Q: What does HSE06@PBE give for the (11-20) surface of BaNa2S2 (space group P-3m1) (6.8 Å film)?
A: The ionization potential is 4.91 eV.

Task: estimate the r²SCAN result for the (100) surface of BiSbSe3 (space group Pnma) (17.4 Å film).
Answer: ionization potential 5.53 eV

Task: estimate the GGA-PBE result for the (001) surface of orthorhombic MgSiO₃ (space group Pnma) (9.7 Å film).
Answer: ionization potential 6.67 eV

Task: estimate the r²SCAN+D3(BJ)-ATM result for the (112̄0) surface of rhombohedral Sc₃AlN₄ (space group R3̄m) (7.7 Å film).
Answer: ionization potential 3.43 eV

Q: What does PBE0@PBE give for a sheet of Sn3GeSSe7 (space group Pm) (2 layers) (remark: doubtful)?
A: The ionization potential is 6.74 eV.

Task: estimate the GGA-PBEsol result for the (001) surface of NaCl-type MgSe (16.3 Å film).
Answer: ionization potential 5.29 eV

Q: What does HSE03 give for the (111) surface of cuprite (Cu₂O) (7.5 Å film)?
A: The ionization potential is 5.65 eV.
As measured, the (111) surface of Cu2O (Pn-3m) has an ionisation energy of 5.62 eV (cuprite, simple cubic, (111) face, 300 K, photoemission with 6 eV laser light).

Q: What does PBE+D3(BJ) give for a nanosheet of monoclinic InSb₂S₄Cl (space group C2/m) (1 layer)?
A: The ionization potential is 6.05 eV.

Task: estimate the DFT-LDA result for the (110) surface of orthorhombic GaPO₄ (space group C222₁) (9.7 Å film).
Answer: ionization potential 8.39 eV

Q: What does r²SCAN give for the (001) surface of monoclinic ZrTiO₄ (space group P2₁) (15.4 Å film)?
A: The ionization potential is 4.39 eV.

Q: What does PBE+D3(BJ) give for a nanosheet of rhombohedral TiSSe (space group R3m) (5 layers) (remark: doubtful)?
A: The ionization potential is 5.90 eV.

Task: estimate the HSE06@PBE result for a nanosheet of rhombohedral In₂TeSe (space group R3m) (2 layers) (remark: doubtful).
Answer: ionization potential 5.36 eV

Task: estimate the DFT-LDA result for a nanosheet of rhombohedral GeTiO₃ (space group R3̄) (2 layers).
Answer: ionization potential 5.60 eV

Task: estimate the GGA-PBE result for a sheet of In3GaS4 (remark: doubtful).
Answer: ionization potential 6.21 eV

Task: estimate the rev-vdW-DF2 result for a nanosheet of orthorhombic SnMgO₂ (space group Aem2) (1 layer).
Answer: ionization potential 5.28 eV

Q: What does RPBE give for the (100) surface of tetragonal ZrO₂ (5.4 Å film)?
A: The ionization potential is 4.32 eV.